At the GGA-PBEsol level, AgCsO (space group I4/mmm, tetragonal) (I-4m2 before relaxation) shows a cell volume per atom of 26.3 Å³/atom. In experiments on it, the volume is 26.96 Å³/atom (diffraction).
At the GGA-PBEsol level, AlGa₂N₃ (space group P3m1, trigonal) (P3m1 configuration, 33% heteroatomic pairs) shows a cell volume per atom of 11.1 Å³/atom.